First-principles data

At the HSE level, tetragonal TaSbO$_{5}$ (I4mm) shows a calculated E$_{g}$ of 3.50 eV.

According to PBE+D3(BJ), ZrSeTe (P63mc) (remark: without LO-TO splitting) has a highest phonon wavenumber at q = 0 (without LO–TO splitting) of 244 cm^-1.

At the PBE0 level, rhombohedral Sn$_{3}$GeTe$_{4}$ (R3m) shows a calculated E$_{g}$ of 0.93 eV.

At the GGA-PBEsol level, monoclinic Ge$_{3}$SiO$_{8}$ (P2) shows an a-axis lattice constant of 4.265 Å, a b-axis lattice constant of 5.273 Å, a lattice parameter c of 4.718 Å, a theoretical density of 5.853 g/cc, a ⟨d$_{NN}$⟩ of 1.826 Å and a lattice parameter β (conventional cell) of 90.67 deg.

According to PET-OMat-S+D3(BJ) (machine-learned potential), monoclinic Hf$_{3}$ZrSe$_{8}$ (C2/m) has an atomic volume of 24.3 A^3/atom.

According to LDA, monoclinic GaAlSb$_{2}$ (Cm) (remark: doubtful: the gap is so narrow that the bands may be inverted) has a m$_{h}$* (harmonic average over directions) of 0.117 m₀.

According to r²SCAN, orthorhombic TaTiO$_{4}$ (Pmmm) has a mean density of states in a window of roughly ±0.4 eV centred on E$_{F}$ of 0.410 states/eV per atom, a DOS spin polarization near E$_{F}$ of 46.89 % and a maximum local spin moment of 0.524 μB.

According to LDA, monoclinic InGa$_{2}$P$_{3}$ (Cc) has a calculated E$_{g}$ of 1.33 eV.

According to HSE06@PBE, InGaAl2O6 (R3) has a calculated E$_{g}$ (direct) of 4.781 eV.

At the GGA-PBEsol level, orthorhombic VOSe (Pmn2$_{1}$) shows a net spin moment of 0.40 μ_B/atom.

At the r²SCAN level, rhombohedral AlYSc$_{2}$O$_{6}$ (R32) shows a m$_{h}$* (harmonic average over directions) of 0.820 m₀.

According to GGA-PBE, MnCoPt3Pd3 (P-4m2) (-3.6% uniaxial strain along [001], other dimensions held) has a net spin moment of 0.94 μ_B/atom.

According to GGA-PBE, rhombohedral Ca$_{8}$ZnCuO$_{10}$ (R$\bar{3}$m) has a net spin moment of 0.05 μ_B/atom.

According to r²SCAN, Ge3Si3N8 (Cc) has a d$_{min}$(Si–first shell) of 1.714 Å and a largest Si–ligand distance in the first coordination shell of 1.764 Å.

At the GGA-PBEsol level, orthorhombic TiTaSiGe (Pmmm) (-1% isotropic strain within the (001) plane) shows a mean density of states in a window of roughly ±0.2 eV centred on E$_{F}$ of 0.471 states/eV per atom, an energy relative to the unstrained structure of 2.088 meV per atom and a mean in-plane normal stress in the tension-positive convention of -2.055 GPa.

At the EAM (force field) level, Al2Cu (P4/mmm) shows an atomic volume of 17.3 A^3/atom. Measurements on Al2Cu (I4/mcm) find a volume of 14.96 Å³/atom (diffraction).

According to r²SCAN, hexagonal Ti$_{3}$Pd$_{3}$GeSi$_{2}$ (P$\bar{6}$2m) (-2.4% isotropic strain within the (0001) plane) has a strain perpendicular to the (0001) plane of 2.552 %.

According to RPBE+U, a free-standing 2D crystal of NiO$_{8}$Cl$_{2}$ (under an in-plane biaxial strain of -0.5%) has an electron affinity (EA) of 4.47 eV.

According to GGA-PBE, rhombohedral GaAs (R$\bar{3}$m) has an atomic volume of 24.5 A^3/atom. Experimentally, GaAs (F-43m) has a volume of 22.59 Å³/atom (diffraction).

According to LDA, rhombohedral Al$_{4}$C$_{2}$Ge (R3m) has a mean density of states in a window of roughly ±0.2 eV centred on E$_{F}$ of 0.266 states/eV per atom.

At the GGA-PBEsol level, orthorhombic Ti$_{2}$TaAl$_{3}$ (Pmmm) shows an atomic volume of 16.0 A^3/atom.

According to GGA-PBE, NbRuMo2 (Fm-3m) has a calculated E$_{g}$ of 0.00 eV.

At the r²SCAN level, monoclinic HfNbN$_{2}$ (C2) shows a mean density of states in a window of roughly ±0.4 eV centred on E$_{F}$ of 0.317 states/eV per atom.

According to vdW-DF-cx, rhombohedral PbHgTe$_{2}$ (R$\bar{3}$m) (under an applied pressure of 2 GPa) has a mean density of states in a window of roughly ±0.2 eV centred on E$_{F}$ of 0.302 states/eV per atom and an average v$_{F}$ of 6.520 10⁵ m/s.

At the rigid-ion Morse (force field) level, trigonal MgZnO$_{2}$ (P3m1) (-1.5% isotropic strain within the (0001) plane) shows an atomic volume of 11.7 A^3/atom.

At the WC level, rhombohedral Cd$_{2}$HfSnO$_{6}$ (R3) shows an atomic volume of 13.1 A^3/atom.

According to GGA-PBE, a free-standing 2D crystal of ZrSnSe$_{4}$ (under an in-plane biaxial strain of +1.6%) has a WF of 5.89 eV.

According to GGA-PBEsol, orthorhombic HfNbTi$_{2}$O$_{8}$ (Cmm2) has an a-axis lattice constant of 6.619 Å, a b-axis lattice constant of 6.691 Å, a lattice parameter c of 6.079 Å, a theoretical density of 6.108 g/cc, a ⟨d$_{NN}$⟩ of 1.978 Å and a d$_{min}$(O–first shell) of 1.935 Å.

According to GGA-PBEsol, trigonal GaAlN$_{2}$ (P3m1) (+3% isotropic strain within the (0001) plane) has an a-axis lattice constant of 3.242 Å, a lattice parameter c of 15.03 Å, a theoretical density of 4.542 g/cc, a ⟨d$_{NN}$⟩ of 1.932 Å, a d$_{min}$(N–first shell) of 1.901 Å and a largest N–ligand distance in the first coordination shell of 1.971 Å.

According to PET-OMAD-S (machine-learned potential), tetragonal TaVC$_{2}$ (P4/mmm) (fixed TaNbC$_{2}$ cell) has a Hill-averaged shear modulus G$_{H}$ of 140.9 GPa, a Hill Young's modulus E$_{H}$ of 344.3 GPa, an elastic tensor component C$_{11}$ of 398.7 GPa, an elastic tensor component C$_{12}$ of 123.9 GPa, an elastic tensor component C$_{13}$ of 97.40 GPa and an elastic tensor component C$_{33}$ of 417.6 GPa.

According to PBE+U, double perovskite Sr$_{2}$NiOsO$_{6}$ (I4/m) has an atomic volume of 12.6 A^3/atom.

According to r²SCAN+rVV10, rhombohedral Zr$_{2}$Ti$_{4}$NbN$_{7}$ (R$\bar{3}$m) has an atomic volume of 10.4 A^3/atom.